First-principles data

Within r²SCAN+rVV10, orthorhombic ordered Hg0.25Zn0.75Te [Pmn2_1, No. 31] is found to have a highest principal lattice thermal conductivity (LTC) at room temperature from an r2SCAN phonon BTE calculation of 2.89 W m-1 K-1.
Within r²SCAN, orthorhombic SrCu2GeSe4 [Ama2, No. 40] is found to have a highest principal lattice thermal conductivity (LTC) at room temperature from an r2SCAN phonon BTE calculation of 1.49 W m-1 K-1.
Within r²SCAN, stannite-type CuZn2GaSe4 is found to have a highest principal lattice thermal conductivity (LTC) at room temperature from an r2SCAN phonon BTE calculation of 10.00 W m-1 K-1.
Within r²SCAN, orthorhombic Cu3NbTe2Se2 [Cmm2, No. 35] is found to have a highest principal lattice thermal conductivity (LTC) at room temperature from an r2SCAN phonon BTE calculation of 4.97 W m-1 K-1.
tetragonal ordered ZnSe0.2S0.8 [I-4m2, No. 119] was studied in r²SCAN, where its highest principal lattice thermal conductivity (LTC) at room temperature from an r2SCAN phonon BTE calculation equals 19.69 W m-1 K-1.
monoclinic Al2Te3 [Cc, No. 9] was studied in r²SCAN+rVV10, where its highest principal lattice thermal conductivity (LTC) at room temperature from an r2SCAN phonon BTE calculation equals 4.14 W m-1 K-1.
Within r²SCAN+rVV10, orthorhombic InAsSe [Pnma, No. 62] is found to have a highest principal lattice thermal conductivity (LTC) at room temperature from an r2SCAN phonon BTE calculation of 10.88 W m-1 K-1.
Y5CuTe4 [C2/m] (temperature: 300) was studied in r²SCAN+rVV10 (remark: without scattering by electrons; metallic, and in good metals electrons carry most of the heat; the lattice part leaves out scattering by electrons, so may be too high), where its highest principal lattice thermal conductivity (LTC) at room temperature from an r2SCAN phonon BTE calculation equals 8.94 W m-1 K-1, its isotropic average of the lattice thermal conductivity tensor at room temperature without isotopic disorder (phonon Boltzmann equation, r2SCAN meta-GGA) equals 7.90 W m-1 K-1, its lattice contribution to the thermal conductivity along a at room temperature (Boltzmann transport, r2SCAN functional) equals 8.31 W m-1 K-1, its lattice thermal cond. κ_latt ∥ b (T = 300 K, r2SCAN, Boltzmann eq.) equals 8.53 W m-1 K-1 and its lattice contribution to the c-axis thermal conductivity at room temperature from Boltzmann transport theory at the r2SCAN level equals 8.05 W m-1 K-1.
Within r²SCAN, β-Al2TiO5 [Cmcm] is found to have a highest principal lattice thermal conductivity (LTC) at room temperature from an r2SCAN phonon BTE calculation of 13.20 W m-1 K-1.
hexagonal Sr3SbBO3 [P6_3/mmc, No. 194] was studied in r²SCAN, where its highest principal lattice thermal conductivity (LTC) at room temperature from an r2SCAN phonon BTE calculation equals 2.98 W m-1 K-1.
Within r²SCAN, monoclinic CaSiO3 [P2_1/c, No. 14] is found to have a highest principal lattice thermal conductivity (LTC) at room temperature from an r2SCAN phonon BTE calculation of 2.29 W m-1 K-1.
tetragonal Tb2Hf2O5Se2 [I4/mmm, No. 139] was studied in r²SCAN, where its highest principal lattice thermal conductivity (LTC) at room temperature from an r2SCAN phonon BTE calculation equals 6.70 W m-1 K-1.
orthorhombic ordered Mg0.5Cd0.5Se [Pna2_1, No. 33] (temperature: 300) was studied in r²SCAN, where its highest principal lattice thermal conductivity (LTC) at room temperature from an r2SCAN phonon BTE calculation equals 5.28 W m-1 K-1, its isotropic average of the lattice thermal conductivity tensor at room temperature without isotopic disorder (phonon Boltzmann equation, r2SCAN meta-GGA) equals 4.92 W m-1 K-1, its r2SCAN four-phonon scattering fraction for heat-carrying modes at room temperature equals 16.8 %, its Λ_50 at room temperature (phonon BTE, r2SCAN) equals 123.3 nm, its lattice contribution to the thermal conductivity along a at room temperature (Boltzmann transport, r2SCAN functional) equals 4.53 W m-1 K-1 and its lattice thermal cond. κ_latt ∥ b (T = 300 K, r2SCAN, Boltzmann eq.) equals 4.61 W m-1 K-1.
rhombohedral Ga6As [R-3m, No. 166] (temperature: 300) was studied in r²SCAN (remark: without scattering by electrons; metallic, and in good metals electrons carry most of the heat; the lattice part leaves out scattering by electrons, so may be too high), where its highest principal lattice thermal conductivity (LTC) at room temperature from an r2SCAN phonon BTE calculation equals 3.13 W m-1 K-1, its isotropic average of the lattice thermal conductivity tensor at room temperature without isotopic disorder (phonon Boltzmann equation, r2SCAN meta-GGA) equals 2.79 W m-1 K-1, its lattice contribution to the thermal conductivity along a at room temperature (Boltzmann transport, r2SCAN functional) equals 3.13 W m-1 K-1, its lattice thermal cond. κ_latt ∥ b (T = 300 K, r2SCAN, Boltzmann eq.) equals 3.13 W m-1 K-1 and its lattice contribution to the c-axis thermal conductivity at room temperature from Boltzmann transport theory at the r2SCAN level equals 2.11 W m-1 K-1.
Ca3Al2As4 [C2/c] was studied in r²SCAN, where its highest principal lattice thermal conductivity (LTC) at room temperature from an r2SCAN phonon BTE calculation equals 2.31 W m-1 K-1.
Within r²SCAN, epsilon-In2S3 is found to have a highest principal lattice thermal conductivity (LTC) at room temperature from an r2SCAN phonon BTE calculation of 4.45 W m-1 K-1.
PtSi3P2 [P1] was studied in r²SCAN, where its highest principal lattice thermal conductivity (LTC) at room temperature from an r2SCAN phonon BTE calculation equals 30.14 W m-1 K-1.
triclinic CaZrGeO5 [P-1, No. 2] was studied in r²SCAN, where its highest principal lattice thermal conductivity (LTC) at room temperature from an r2SCAN phonon BTE calculation equals 3.17 W m-1 K-1.
Within r²SCAN+rVV10, Be2Sn2AsP3 [C2] is found to have a highest principal lattice thermal conductivity (LTC) at room temperature from an r2SCAN phonon BTE calculation of 30.43 W m-1 K-1.
Within r²SCAN, thortveitite-type In2Si2O7 is found to have a highest principal lattice thermal conductivity (LTC) at room temperature from an r2SCAN phonon BTE calculation of 10.84 W m-1 K-1.
α-cristobalite GeO2 [P41212] (temperature: 300, grain: 1) was studied in r²SCAN, where its highest principal lattice thermal conductivity (LTC) at room temperature from an r2SCAN phonon BTE calculation equals 8.87 W m-1 K-1, its isotropic average of the lattice thermal conductivity tensor at room temperature without isotopic disorder (phonon Boltzmann equation, r2SCAN meta-GGA) equals 6.66 W m-1 K-1, its four-phonon contribution to the total scattering rate of heat-carrying phonons at room temperature (BTE, r2SCAN) equals 34.9 %, its Λ_50 at room temperature (phonon BTE, r2SCAN) equals 14.8 nm, its lattice contribution to the thermal conductivity along a at room temperature (Boltzmann transport, r2SCAN functional) equals 5.44 W m-1 K-1 and its lattice thermal cond. κ_latt ∥ b (T = 300 K, r2SCAN, Boltzmann eq.) equals 5.44 W m-1 K-1. Experimentally, GeO2 (P42/mnm) has a thermal conductivity of 52.9 W/(m K) (film, 1100 nm, along c, 300 K, time-domain thermoreflectance).
Na3LaO3 [Pm-3m] was studied in r²SCAN, where its highest principal lattice thermal conductivity (LTC) at room temperature from an r2SCAN phonon BTE calculation equals 5.63 W m-1 K-1.
Ho3ScO6 [R-3] was studied in r²SCAN, where its highest principal lattice thermal conductivity (LTC) at room temperature from an r2SCAN phonon BTE calculation equals 12.94 W m-1 K-1.
Within r²SCAN+rVV10, Cu2CdGeTe3S [Cm] is found to have a highest principal lattice thermal conductivity (LTC) at room temperature from an r2SCAN phonon BTE calculation of 4.25 W m-1 K-1.